DFT results

| Formula | Symmetry | Case | Theory | Remark | Result | observed |
|---|---|---|---|---|---|---|
| Li2SiO3 | #36 | - | GGA-PBEsol | - | ρ 2.534 g/cm³; mean distance to the closest neighbouring atom 1.726 angstrom; lattice constant a 9.391 angstrom; unit-cell parameter b 5.382 angstrom; lattice constant c 4.666 angstrom; Si-site bond length averaged over the 4 nearest neighbours 1.649 angstrom | density 2.48 g/cm³, a = 9.36, b = 5.395, c = 4.675 Å (diffraction, on the paper's own axes) |
| NbTa2Ge2Si4 | #42 | - | r²SCAN | - | ρ 8.709 g/cm³; mean distance to the closest neighbouring atom 2.688 angstrom; lattice constant a 4.685 angstrom; unit-cell parameter b 8.256 angstrom; lattice constant c 14.05 angstrom; Ta-site bond length averaged over the 10 nearest neighbours 2.725 angstrom | - |
| ScP | #194 | - | GGA-PBEsol | - | ρ 3.364 g/cm³; mean distance to the closest neighbouring atom 2.659 angstrom; lattice constant a 3.679 angstrom; lattice constant c 6.396 angstrom; Sc-site bond length averaged over the 8 nearest neighbours 2.794 angstrom | ScP (NaCl type, Fm-3m): density 3.365 g/cm³ (powder, x-ray density) |
| Mg3NiO4 | #65 | - | HSE | - | ρ 4.408 g/cm³; mean distance to the closest neighbouring atom 2.091 angstrom; lattice constant a 5.921 angstrom; unit-cell parameter b 8.381 angstrom; lattice constant c 2.970 angstrom; Ni-site bond length averaged over the 6 nearest neighbours 2.105 angstrom | - |
| Cu2SnS3 | #164 | - | GGA-PBEsol | - | ρ 5.790 g/cm³; mean distance to the closest neighbouring atom 2.500 angstrom; lattice constant a 3.618 angstrom; lattice constant c 8.652 angstrom; Cu-site bond length averaged over the 6 nearest neighbours 2.474 angstrom | Cu2SnS3 (cubic, F-43m): density 4.68 g/cm³ (directly measured) |
| HfMo2Si2C5 | #156 | - | r²SCAN | - | ρ 6.489 g/cm³; mean distance to the closest neighbouring atom 1.961 angstrom; lattice constant a 3.341 angstrom; lattice constant c 12.88 angstrom; Hf-site bond length averaged over the 4 nearest neighbours 2.143 angstrom | - |
| Ni2Co3RuSi4 | Fmm2 | - | r²SCAN | - | ρ 7.048 g/cm³; mean distance to the closest neighbouring atom 2.290 angstrom; lattice constant a 7.421 angstrom; unit-cell parameter b 9.982 angstrom; lattice constant c 12.92 angstrom | - |
| NiGaSi2O6 | #146 | - | r²SCAN | - | ρ 5.442 g/cm³; mean distance to the closest neighbouring atom 1.813 angstrom; lattice constant a 4.849 angstrom; lattice constant c 12.61 angstrom; Si-site bond length averaged over the 6 nearest neighbours 1.826 angstrom | - |
| CrFe2S4 | #8 | - | r²SCAN | doubtful: the cells may be in different spin or electronic states, so their differences needn't come from the stated change | ρ 4.180 g/cm³; mean distance to the closest neighbouring atom 2.382 angstrom; lattice constant a 12.44 angstrom; unit-cell parameter b 3.495 angstrom; lattice constant c 6.038 angstrom; β (conventional cell) 117.9 degrees | - |
| VRu7 | #225 | - | r²SCAN | - | ρ 11.66 g/cm³; mean distance to the closest neighbouring atom 2.673 angstrom; lattice constant a 7.560 angstrom; Ru-site bond length averaged over the 12 nearest neighbours 2.673 angstrom | - |
| Ir3PtPd3Al | #15 | - | GGA-PBEsol | - | ρ 16.32 g/cm³; mean distance to the closest neighbouring atom 2.693 angstrom; lattice constant a 5.425 angstrom; unit-cell parameter b 15.46 angstrom; lattice constant c 5.424 angstrom; β (conventional cell) 90.11 degrees | - |
| LaCrO4 | #88 | - | r²SCAN | - | ρ 5.261 g/cm³; mean distance to the closest neighbouring atom 1.847 angstrom; lattice constant a 5.188 angstrom; lattice constant c 11.96 angstrom; Cr-site bond length averaged over the 4 nearest neighbours 1.717 angstrom | - |
| Hf2Mo3Fe | #166 | - | GGA-PBEsol | - | ρ 11.75 g/cm³; mean distance to the closest neighbouring atom 2.741 angstrom; lattice constant a 5.182 angstrom; lattice constant c 12.78 angstrom; Mo-site bond length averaged over the 6 nearest neighbours 2.595 angstrom | - |
| NbAuIn | #194 | - | r²SCAN | - | ρ 11.94 g/cm³; mean distance to the closest neighbouring atom 2.791 angstrom; lattice constant a 4.665 angstrom; lattice constant c 5.972 angstrom; In-site bond length averaged over the 3 nearest neighbours 2.693 angstrom | - |
| SrCaAu2F8 | #97 | - | r²SCAN | - | ρ 6.212 g/cm³; mean distance to the closest neighbouring atom 2.170 angstrom; lattice constant a 5.699 angstrom; lattice constant c 11.09 angstrom; Au-site bond length averaged over the 4 nearest neighbours 2.118 angstrom | - |
| Cs2RbRhO6 | #225 | +2% biaxial strain in the (001) plane | r²SCAN | - | ρ 4.614 g/cm³; mean distance to the closest neighbouring atom 2.227 angstrom; shortest bond length from Rb to its first coordination sphere 2.697 angstrom; distance from Rb to its farthest first-shell neighbor 2.806 angstrom; strain perpendicular to the (001) plane -0.647 % | - |